Calculated properties

| Crystal | Symmetry | System | Method | Remark | Result | measured |
|---|---|---|---|---|---|---|
| Nb₂Mo₃ | #166 | pressure: 6 GPa | PET-OMAD-S (machine-learned potential) | - | min. optical phonon freq. at Γ (imag. as negative) 196.3 cm⁻¹ | - |
| spinel CdAl2O4 | Fd-3m | +1.5% shear strain between [110] and [001] | BEEF-vdW | - | energy difference ΔE with respect to the unstrained lattice 0.782 meV atom⁻¹; shear stress σs 1.532 GPa | - |
| L12 HfPt₃ | #221 | - | DFT-r2SCAN | - | volume 16.1 Å³/atom | HfPt3 (P63/mmc): volume = 15.83 Å³/atom (diffraction) |
| Mg₈Cu₂AlZn | #89 | - | DFT-PBEsol | - | bulk modulus K 54 GPa | - |
| KTlS3 | Cmc21 | +1.12% shear strain between [001] and [010] | evGW@r²SCAN | - | calculated electronic band gap 2.41 eV | - |
| Cd2Zn2SSe3 | R3m | - | MACE-MPA-0 (machine-learned potential) | - | second-order elastic constant C44 13.91 GPa; VRH Poisson's ratio 0.337; vL (polycrystal) 3.765 km/s; polycrystalline transverse sound velocity 1.868 km/s; θD from elastic constants 211.0 K | - |
| AgAlS2 | P3m1 | +3% biaxial strain in the (0001) plane | DFT-PBEsol | - | calculated smallest direct gap 1.944 eV | unstrained AgAlS2 (I-42d): band gap = 3.13 eV (single crystal, room-temperature gap) |
| CsCu₃Se₂ | #164 | - | vdW-DF3-opt2 | - | electron band mass 0.63 m₀ | - |
| Ge2BiNbO6 | R3 | - | DFT-PBEsol | - | calculated smallest direct gap 2.050 eV | - |
| 2H-Au | - | - | HISS | doubtful | average Fermi velocity 14.96 10⁵ m/s | - |
| AlYO₃ | #11 | - | DFT-PBEsol | - | electron band mass 0.44 m₀ | - |
| In₃AlAs₂Sb₂ | #156 | - | PET-OMAD-S (machine-learned potential) | without LO-TO splitting | highest phonon wavenumber at q = 0 (without LO–TO splitting) 333 cm⁻¹ | - |